Benchmark for C20H20AsF6O4S12 (P-1)

Volume: experiment: 12.47 Å³/atom (293 K, diffraction) | calculated: r2SCAN+rVV10 11.65 Å³/atom; rVV10 11.84 Å³/atom